DFT results

Zn$_5$SSe$_4$ (R3m) was studied in LDA, where its calculated min. direct gap equals 1.408 eV. Measurements on ZnS0.2Se0.8 (P63mc) find a band gap of 2.84 eV (nanostructure, UV-vis absorption edge). MgTa2O6 (P42/mnm) (-1.5% biaxial strain in the (001) plane) was studied in r2SCAN (remark: without LO-TO splitting), where its top zone-centre optical mode equals 913 1/cm. Within r2SCAN, NaK3TiS4 (P-43m) (on the lattice of NaAg3TiS4) is found to have a calculated VBM–CBM gap of 1.6 eV. CsLiMgS$_2$ (C2/m) was studied in r2SCAN (remark: doubtful), where its hole effective mass (harmonic mean over directions) equals 1.470 m₀.